Computed values

HSE06+D3(BJ) run on triclinic C4H5BrClN3 (space group P-1) finished: atomic volume = 12 A^3/atom [measured: volume = 11.97 Å³/atom (158 K, diffraction)]
r²SCAN run on tetragonal TaPd6Zn (space group P4/mmm), external pressure of 6 GPa finished: atomic volume = 14 A^3/atom
GGA-PBEsol run on triclinic ordered NaInAs0.75P0.25 (space group P1) finished: atomic volume = 26 A^3/atom
MEAM (force field) run on Mn13Co2 (space group C2/m), at 2.5 GPa finished: atomic volume = 12 A^3/atom
GGA-PBEsol run on tetragonal Cs2TaOI5 (space group I4mm) finished: atomic volume = 41 A^3/atom
GGA-PBEsol run on rhombohedral Cu3AgAl3 (space group R3) finished: atomic volume = 14 A^3/atom
HSE06 run on tetragonal Ru4CuGa5 (space group P4/mmm) finished: atomic volume = 13 A^3/atom
r²SCAN run on hexagonal VPtAl (space group P63/mmc), ferromagnetic order (remark: doubtful) finished: atomic volume = 15 A^3/atom